CsAgC2 (P4/mmm) by GGA-PBEsol (remark: doubtful) => orientationally averaged effective hole mass (harmonic average) 0.820 m₀
Mo2GeSi3 (C2, no. 5) by MACE-MPA-0 (machine-learned potential) => formation energy -0.35 eV/atom
SrAg2Al2 (I4/mmm, no. 139) by PET-MAD-S 1.6 (machine-learned potential) => isotropic shear modulus μ (Hill approximation) 23.41 GPa, VRH Young's modulus 62.05 GPa, single-crystal elastic constant C11 107.2 GPa, single-crystal elastic constant C12 16.11 GPa, single-crystal elastic constant C13 51.18 GPa, single-crystal elastic constant C33 82.74 GPa
CdGe2Br6 (C2/m, no. 12) by SCAN+rVV10 => computed band-gap energy 2.74 eV
FeZnAl (Fmm2, no. 42) by HSE => computed band-gap energy 0.00 eV
Mg4ZnO5 (Immm, no. 71), -3% biaxial strain in the (010) plane by LDA => computed direct gap Eg,dir 3.831 eV
Cu3SbS2Te2 (Cmm2, no. 35), on the lattice of Cu3VS2Te2 by GGA-PBEsol => D(E) averaged from about 0.2 eV below to about 0.2 eV above EF 0.344 states/eV per atom
BeHgCd2S4 (R3m, no. 160) by HSE => computed band-gap energy 1.75 eV
V3Cu (Cmmm, no. 65) by r²SCAN => d_max from V to its first coordination shell 3.083 Å
Ba2AlGa3O8 (P1, no. 1) by HSE => polycrystalline longitudinal elastic wave velocity vl 5.019 km s⁻¹, polycrystalline shear wave velocity 2.640 km s⁻¹, Debye temperature from elastic wave velocities 351.5 K
NaGeP (R3m, no. 160) by LDA => Debye temperature from elastic wave velocities 351.3 K
SrSb2SnO6 (R3) by LDA => mean high-frequency relative permittivity 4.292, isotropically averaged refractive index n(λ → ∞) 2.072, Δn (ne − no) -0.074
Ti2Pt2GeSn (R3m, no. 160) by LDA (remark: without LO-TO splitting) => maximum zone-center phonon frequency (no LO-TO splitting) 296 1/cm
Cd2SnSiN4 (I-4, no. 82), on the lattice of Zn2SnSiN4 by HSE => computed direct gap Eg,dir 2.675 eV
Ru3As7P5 (P1, no. 1), +3% uniaxial strain along [010], other dimensions held by r²SCAN (remark: doubtful) => static relative permittivity 22.1
PbMgSeTe (R3m, no. 160) by GGA-PBEsol => single-crystal elastic constant C13 38.90 GPa, single-crystal elastic constant C33 80.05 GPa, single-crystal elastic constant C44 33.43 GPa, isotropic Poisson ratio (VRH) 0.284, polycrystalline longitudinal elastic wave velocity vl 3.592 km s⁻¹, polycrystalline shear wave velocity 1.973 km s⁻¹
K2Pd3Se4 (Fmmm, no. 69) by GGA-PBEsol (remark: doubtful) => mean high-frequency relative permittivity 8.669, isotropically averaged refractive index n(λ → ∞) 2.944
BaSrZnB2O6 (Cm, no. 8) by MACE-MPA-0 (machine-learned potential) (remark: without LO-TO splitting) => maximum zone-center phonon frequency (no LO-TO splitting) 1195 1/cm
CuAgCdSiS2Te2 (C2, no. 5) by PET-OMAD-S (machine-learned potential) => isotropic shear modulus μ (Hill approximation) 17.52 GPa, VRH Young's modulus 47.63 GPa, highest zone-center phonon frequency of the computed cell 436.5 1/cm, mixing energy relative to Cu2CdSiS2Te2 and Ag2CdSiS2Te2 in the Fmm2 structure -0.612 meV atom⁻¹, isotropic Poisson ratio (VRH) 0.359, polycrystalline longitudinal elastic wave velocity vl 3.839 km s⁻¹
BaPt2Zn2 (I4/mmm, no. 139) by OFR2 => D(E) averaged from about 0.2 eV below to about 0.2 eV above EF 0.362 states/eV per atom
Ba3SrTa2O9 (P-3m1, no. 164) by r²SCAN => average volume per atom 15.5 Å³ per atom [experiment: Ba3SrTa2O9 (P63/mmc): volume 16.34 Å³/atom (diffraction)]
MgZnO2 (P4/nmm, no. 129), -1.5% uniaxial strain along [100] by HSE => computed direct gap Eg,dir 4.715 eV [experiment: MgZnO2 (alloy, P63mc): band gap 4.5 eV (film)]
LuScGe2 (Amm2, no. 38) by MACE-MPA-0 (machine-learned potential) => formation energy -0.81 eV/atom
TaNb3C4 (I4/mmm, no. 139) by N12 => average volume per atom 10.8 Å³ per atom
Pd3PtAg4 (C222) by r²SCAN => theoretical density 12.25 g/cc, mean distance to the closest neighbouring atom 2.814 Å, lattice constant a 5.678 Å, lattice parameter b 7.962 Å, lattice parameter c 5.673 Å, average distance between Pd and its 12 nearest neighbours 2.831 Å
Al4PAsSb2 (Pmm2, no. 25) by r²SCAN => theoretical density 3.747 g/cc, mean distance to the closest neighbouring atom 2.522 Å, lattice constant a 4.159 Å, lattice parameter b 4.160 Å, lattice parameter c 11.72 Å, ⟨d⟩ from the Al site to its 4 NNs 2.546 Å
titanium tritelluride (TiTe3) (P21/m, no. 11) by rVV10 => D(E) averaged from about 0.4 eV below to about 0.4 eV above EF 0.417 states/eV per atom, isotropic shear modulus μ (Hill approximation) 13.89 GPa, VRH Young's modulus 36.85 GPa, highest zone-center phonon frequency of the computed cell 237.3 1/cm, isotropic Poisson ratio (VRH) 0.326
Ta2Pb (I4/mmm, no. 139) by r²SCAN => D(E) averaged from about 0.2 eV below to about 0.2 eV above EF 0.364 states/eV per atom, mean Fermi velocity ⟨vF⟩ 5.571 10⁵ m/s
wurtzite zinc sulfide, +0.75% shear strain between [0001] and [1-100] by GGA-PBEsol => wavenumber of the lowest-lying optical phonon at the Brillouin zone centre (negative if imaginary) 69.09 1/cm, mean high-frequency relative permittivity 6.022, isotropically averaged refractive index n(λ → ∞) 2.454 [experiment: unstrained ZnS (phase not stated): electronic permittivity 5.2 (optical dielectric constant), refractive index 2.356 (298 K)]
In2PAs (P3m1, no. 156) by r²SCAN (remark: without LO-TO splitting) => maximum zone-center phonon frequency (no LO-TO splitting) 329 1/cm
InPbCrF6 (P3) by rVV10 => incompressibility 22 GPa
NbW2AlN4 (P3m1, no. 156) by GGA-PBEsol => formation energy -0.62 eV/atom